Ti3VSi3Ge (space group Pm, monoclinic), (010) biaxial strain, ε∥ = +2%, ε⊥ = 0 / PBEsol / mean density of states in a window of roughly ±0.2 eV centred on EF 0.654 states/eV per atom / energy relative to the unstrained structure 10.08 meV per atom / avg. in-plane stress (+ = tension) 5.541 GPa
SnGeSe4 (space group P2/m), +1% uniaxial strain along [001] / PBE+D3(BJ) / unit-cell parameter a 5.898 angstrom / b 3.713 angstrom / cell length c 6.530 angstrom / density ρ 5.890 g/cm^3 / avg. NN distance rNN 2.624 angstrom / min. Ge–1NN distance 2.602 angstrom
beta-GaAlO3, biaxially strained by +0.75% in the (001) plane / PBEsol / largest Ga–ligand distance in the first coordination shell 2.078 angstrom
W6GaAl (space group Pm-3) / MACE-MPA-0 (machine-learned potential) / Voigt–Reuss–Hill shear modulus 137.1 GPa / aggregate Young's modulus Y (VRH) 355.2 GPa / C11 542.4 GPa / C12 162.6 GPa / C44 110.0 GPa / VRH Poisson's ratio 0.295
ZrTiSe2S2 (space group P3m1, trigonal), biaxially strained by +0.5% in the (0001) plane / PBE+D3(BJ) / V/N 21 A^3/atom
21R-SiC (space group R3m, rhombohedral), [0001] axis strained uniaxially by +1% / MACE-MPA-0 (machine-learned potential) / V/N 11 A^3/atom; vs expt.: unstrained SiC (P3m1): volume 10.34 Å³/atom (diffraction)
PtCu5 (space group C2/m), +1% uniaxial strain along [001] / WC / mean density of states in a window of roughly ±0.2 eV centred on EF 0.307 states/eV per atom / energy relative to the unstrained structure 0.562 meV per atom / axial stress under uniaxial loading (tensile positive) 1.329 GPa
V2SiGe (space group Pmmm, orthorhombic) / PBE / density ρ 6.080 g/cm^3 / avg. NN distance rNN 2.515 angstrom / unit-cell parameter a 3.322 angstrom / b 3.777 angstrom / cell length c 4.410 angstrom / mean bond length between the V site and its 4 nearest neighbours 2.515 angstrom
YGe2NbO8 (space group I-4), +2% uniaxial strain along [100] / PBEsol / cell length c 10.62 angstrom / density ρ 5.942 g/cm^3 / avg. NN distance rNN 1.846 angstrom / min. O–1NN distance 1.777 angstrom / largest O–ligand distance in the first coordination shell 1.796 angstrom / mean transverse normal strain -0.641 %
YScN2 (space group P4/mmm, tetragonal), ε = +2% along [110], all other strain components zero / SevenNet-0 (machine-learned potential) / energy relative to the unstrained structure 4.973 meV per atom / axial stress under uniaxial loading (tensile positive) 5.803 GPa
AlB2P3 (space group Cmcm, orthorhombic) / HSE06@PBE / calculated smallest direct gap 1.325 eV
AuGa3 (space group Pm-3n) / optB88-vdW / V/N 20 A^3/atom